Computed values

| Formula | Space group | Case | experiment | Functional | Cell volume per atom [Å^3/atom] |
|---|---|---|---|---|---|
| fluorite-type PtAl2 | - | ε_biax = +2.4% in the (110) plane | unstrained PtAl2 (Fm-3m): volume = 17.20 Å³/atom (diffraction) | GGA-PBEsol | 17.3 |
| barium nitride (Ba2N) | R-3m, #166 | ε_biax = -2.4% in the (0001) plane | unstrained Ba2N (R-3m): volume = 35.03 Å³/atom (293 K, diffraction) | MACE-MPA-0 (machine-learned potential) | 34.5 |